Simulation summary

formula & space group & system & lab value & functional & remark & result \\
\hline
WMoTe4 & P-3m1, #164 & - & - & rev-vdW-DF2 & - & atomic volume 25.6 Å3/atom \\
LaScO3 & R-3c & - & LaScO3 (Pnma): volume 13.31 Å³/atom (diffraction) & PET-OMat-S (machine-learned potential) & - & atomic volume 13.6 Å3/atom \\
15R-SiC & R3m & +1% uniaxial strain along [0001], other dimensions held & - & DFT-PBEsol & - & mean nearest-neighbour distance 1.890 angstrom; minimum distance from Si to its nearest neighbors 1.889 angstrom; longest Si bond length in the first coordination shell 1.909 angstrom \\
NbW3S8 & P-6m2, #187 & (0001)-plane biaxial strain: -2.4% & - & PBE+D3(BJ) & - & strain energy 19.46 meV atom⁻¹; average in-plane stress (σxx + σyy)/2 (tensile > 0) -7.510 GPa \\
MgCdHgSe3 & P3m1 & +0.8% biaxial strain in the (11-20) plane & - & HSE06@PBE & - & theoretical electronic band gap 0.99 eV \\
Pt2CuPb & Fm-3m, #225 & - & - & PET-MAD-S 1.6 (machine-learned potential) & - & C11 84.27 GPa; C12 161.3 GPa; C44 3.76 GPa \\
In8Te2Se5S & - & nanosheet & - & HSE06@PBE & - & electron affinity χ 3.97 eV \\
AuSO3 & P21/m & - & - & LDA+U & doubtful: the gap is so narrow that the bands may be inverted & harmonic mean of the directional hole effective masses 1.646 m_e \\
TaPdGe & P4/nmm, #129 & - & - & r2SCAN+rVV10 & - & atomic volume 16.7 Å3/atom \\
B2 ScAl & Pm-3m & - & - & revPBE & - & DOS within ~0.2 eV of EF 0.399 states/eV per atom; average vF 4.539 10⁵ m/s \\
Zn7S4Se3 & R3m, #160 & ordering with R3m symmetry, 43% of pairs unlike & - & DFT-PBE & - & ΔE relative to the R3m ordered structure (29% unlike pairs) 0.201 meV atom⁻¹ \\
MnAu2 & I4/mmm & -3% biaxial strain in the (001) plane & unstrained MnAu2 (tetragonal, I4/mmm): saturation moment per atom 1.16 μB (in a saturating field, field-induced ferromagnetic state, extrapolated to infinite field and 0 K, magnetization) & AM05 & - & magnetic moment 1.33 μB per atom \\